Computed values

[rVV10] ScZrN [No. 156], substitutional oxygen impurity at the nitrogen site, 1 in 9: density of states within about 0.4 eV of the Fermi level = 0.797 states/eV per atom
[vdW-DF-cx] chalcopyrite AgInS₂ [No. 122], substitutional gold impurity at the indium site, 1 in 8: calculated widest gap near the Fermi level = 0.379 eV, calculated gap between filled and empty levels = 0.000 eV; vs observed: undoped AgInS2 (I-42d): band gap = 1.87 eV (300 K)
[vdW-DF2] Y₆In₂CO [No. 225], neutral interstitial oxygen, 30-atom cell: density of states within about 0.4 eV of the Fermi level = 0.451 states/eV per atom
[GGA-PBEsol] KNi₂Te₂ [No. 69]: density of states within about 0.4 eV of the Fermi level = 0.973 states/eV per atom
[rVV10] InSbS₃ [No. 12], two-dimensional crystal, 2 layers: electron effective mass = 0.62 electron masses
[PET-MAD-S 1.6 (machine-learned potential)] ThPt2B2C [I4/mmm]: volume = 13.0 Å³ per atom
[HSE] Sr₂SnO₄ [No. 64], substitutional niobium impurity at the tin site, 1 in 4 (remark: doubtful: it includes the strain energy of another functional's geometry): substitution energy = -2.86 eV
[HSE] InAl3AsSb3 [Cm], (010) surface, 4.3 Å film: ionization energy = 5.59 eV
[GGA-PBEsol] Ba₂PdAu₃Zn₄ [No. 115], substitutional gallium impurity at the gold site (4-fold site), 1 in 12: substitution energy = 0.44 eV
[HSE12s] TaNb5Co4Cu2 [I4/mmm] (remark: doubtful: it includes the strain energy of another functional's geometry): energy of mixing from Ta3Co2Cu and Nb3Co2Cu in the P4/mmm structure = -7.238 meV/atom
[DFT-LDA] Co₂Te₂ClBr [No. 25], two-dimensional crystal, 2 layers: density of states within about 0.2 eV of the Fermi level = 0.594 states/eV per atom, largest spin moment on one atom = 0.000 μB
[r²SCAN] IrRh₂Al₃ [No. 123]: lattice constant a = 2.981 Å, lattice constant c = 8.957 Å, density = 9.991 g/cm³, mean distance to the nearest neighbour = 2.579 Å, shortest distance between two atoms = 2.575 Å
[TM] In2NP [P3m1], neutral P vacancy (site 1 of 2), 32-atom cell, from the pure elements (remark: doubtful: it includes the strain energy of another functional's geometry): formation energy = 1.01 eV
[mBEEF] La₂Pd₄P₃ [No. 119], (100) surface plane, 8.3 Å film: density of states within about 0.2 eV of the Fermi level = 0.506 states/eV per atom
[optB88-vdW] Mg₈La [No. 139], (110) surface plane, 13.6 Å film: density of states within about 0.2 eV of the Fermi level = 0.572 states/eV per atom
[DFT-LDA] HfZr₃Sb₂As₂ [No. 156], substitutional germanium impurity at the arsenic site (next to 6 Zr), 1 in 8: density of states within about 0.4 eV of the Fermi level = 0.368 states/eV per atom
[r²SCAN] NaAgAl2Se4 [I-4]: transverse speed of sound in a polycrystal = 1.814 km/s, elastic Debye temperature = 206.7 K
[GGA-PBEsol] double perovskite La₂ZnRhO₆, (010) surface plane, 5.7 Å film: surface energy = 1.25 J/m²
[r²SCAN] Pd3ZnIn2 [P4/mmm], (101) surface, 9.0 Å film: work function = 4.25 eV
[HSE06+D3(BJ)] CdSbI [P21/m], sheet, 1 layer: electron affinity = 4.60 eV
[r²SCAN] Ca₂TaPt₃Ge₄ [No. 21], substitutional antimony impurity at the germanium site (site 3 of 3), 1 in 12: lattice constant a = 5.918 Å, lattice constant b = 5.925 Å, lattice constant c = 11.06 Å, mean distance from the doped site to its 5 nearest neighbours = 2.725 Å, change in volume per atom = 1.712 %
[GGA-PBEsol] Ti₄MnAu₃ [No. 123], neutral titanium-on-gold antisite (12-fold site), 32-atom cell (remark: doubtful): net spin moment of the cell = 1.309 μB, largest spin moment on one atom = 0.125 μB
[HSE] TiSnGe₂O₈ [No. 71]: formation energy = -2.07 eV per atom
[HLE17] LaFe4Al8 [C2/m]: density of states within about 0.4 eV of the Fermi level = 0.588 states/eV per atom, spin polarisation near the Fermi level = -43.96 %, largest spin moment on one atom = 2.260 μB
[r²SCAN] SrSiAs2 [I-42d], (110) surface, 5.0 Å film: electron affinity = 3.12 eV
[r2SCAN+D3(BJ)-ATM+SOC] ScAuZnAl [No. 216], (110) surface plane, 11.4 Å film: density of states within about 0.2 eV of the Fermi level = 0.363 states/eV per atom
[evGW@r2SCAN] RbCrC2O6 [R-3]: calculated widest gap near the Fermi level = 6.772 eV, calculated gap between filled and empty levels = 6.772 eV
[rVV10] W2Se3Te [P-6m2], neutral W vacancy (site 1 of 3), 36-atom cell: calculated gap between filled and empty levels = 0.000 eV
[GGA-PBEsol] Ti₂FeIn [No. 123], (110) surface plane, 4.1 Å film: density of states within about 0.2 eV of the Fermi level = 1.032 states/eV per atom
[GGA-PBEsol] Al7P2As5 [Imm2], neutral As vacancy (site 3 of 3), 28-atom cell (remark: doubtful): net spin moment of the cell = 0.500 μB, largest spin moment on one atom = 0.050 μB
[r2SCAN+D3(BJ)] Sb₃Se₄ [No. 12], two-dimensional crystal, 1 layer (remark: doubtful: the cells may differ in a second way, such as a distortion that only some of them made, so their differences needn't come from the stated change): density of states within about 0.2 eV of the Fermi level = 0.192 states/eV per atom
[GGA-PBEsol] Ta₃N₅ [No. 63], substitutional ruthenium impurity at the tantalum site (site 2 of 2), 1 in 18 (remark: doubtful: the moment doesn't fit the electron count, so bands are partly filled on this k-mesh): net spin moment of the cell = 1.222 μB, largest spin moment on one atom = 0.541 μB